Computed values

r2SCAN+U run on VNa2Br4 in Cmmm finished: E_form = -1.54 eV atom⁻¹
DFT-PBE run on YbBe2N2 in Fddd finished: density = 7.93 g/cc, energy relative to competing phases = 118 meV per atom, cohesive energy (E_coh) = 4.89 eV atom⁻¹
hybrid DFT (HSE06) run on Ag2B3AsS8 in P-4 finished: theoretical minimum vertical gap between the valence and conduction bands = 1.94 eV
DFT (r2SCAN) run on Al3Pd2Ca in P6/mmm finished: occupied Pd d-state mismatch relative to copper = 0.77 eV
DFT (r2SCAN) run on Pt2NiFe in I4/mmm finished: largest site-resolved magnetic moment = 3.40 Bohr magnetons, saturation magnetisation μ_0M_s = 1.07 T, abs(P(EF)) = 66 %, energy change from FM to the most stable non-FM ordering = 19 meV per magnetic atom
DFT (r2SCAN) run on SnMnLi2S4 in Pc finished: largest site-resolved magnetic moment = 4.20 Bohr magnetons, saturation magnetisation μ_0M_s = 0.00 T, energy change from FM to the most stable non-FM ordering = -4 meV per magnetic atom
DFT (r2SCAN) run on VSiO4 in I41/amd finished: E_form = -2.58 eV atom⁻¹
r2SCAN+rVV10 run on mercury monoxide in P42/ncm finished: volume per atom = 17.9 Å^3/atom; vs lab value: HgO (Imm2): volume 16.13 Å³/atom (diffraction)
DFT (r2SCAN) run on CsNiSb in Pnma finished: largest site-resolved magnetic moment = 0.44 Bohr magnetons, saturation magnetisation μ_0M_s = 0.00 T, abs(P(EF)) = 0.0 %, energy change from FM to the most stable non-FM ordering = -2 meV per magnetic atom
DFT (r2SCAN) run on Hf2LiAsS3 in P-1, spin polarization neglected finished: volume per atom = 21.5 Å^3/atom
DFT (r2SCAN) run on TaInSr2O6 in I4/m finished: lowest Γ-point optical vibrational wavenumber = -72 cm-1, highest zone-centre vibrational wavenumber excluding the longitudinal-optical (LO) shift = 830 cm-1
hybrid DFT (HSE06) run on TaRbCs2S4 in Pnma finished: theoretical VBM–CBM gap = 3.98 eV
r2SCAN+U+rVV10 run on Cs2VCl6 in I4/mmm finished: density = 3.40 g/cc
PBEsol+DMFT at 1200 K, paramagnetic run on dipotassium ferrate in C2/m, double counting: following, kelvin: 1200 finished: DMFT gap in the paramagnetic phase = 0.6 eV, largest dynamically screened local magnetic moment along a single axis in the paramagnetic phase (DMFT) = 1.6 Bohr magnetons, largest DMFT instantaneous local moment m_inst along the spin quantisation axis = 2.20 Bohr magnetons
DFT (r2SCAN) run on NaLi4Tc3O13 in P63, no spin finished: E_form = -1.77 eV atom⁻¹
DFT (r2SCAN) run on AuPbF8 in C2/m finished: magnetization M = 0.00 μB per atom
HSEsol run on AuNaSe2 in P4/mbm finished: volume per atom = 23.9 Å^3/atom; vs lab value: AuNaSe2 (P21/c): volume 23.74 Å³/atom (diffraction)
DFT (r2SCAN) run on RhMgNa2H6 in Fm-3m finished: Fermi-level DOS projected onto H s states = 0.039 per eV per atom of any kind
DFT (r2SCAN) run on HfPd3 in Pm-3m finished: magnetization M = 0.00 μB per atom
r2SCAN+rVV10 run on NiFeSi in P63/mmc finished: density = 7.13 g/cc, cohesive energy (E_coh) = 5.24 eV atom⁻¹, density of states at the Fermi energy = 0.485 per eV per atom
r2SCAN+U run on MnTiO2F2 in I41md finished: theoretical VBM–CBM gap = 2.20 eV
DFT-PBE run on Ge3Te2Se in P3m1 finished: density = 5.74 g/cc, energy relative to competing phases = 7 meV per atom, cohesive energy (E_coh) = 3.24 eV atom⁻¹
DFT (r2SCAN) run on MnV4B2P in I4/mcm finished: density = 6.13 g/cc, cohesive energy (E_coh) = 5.54 eV atom⁻¹, density of states at the Fermi energy = 0.438 per eV per atom
r2SCANh run on WPb2BaO6 in R3 finished: E_form = -2.11 eV atom⁻¹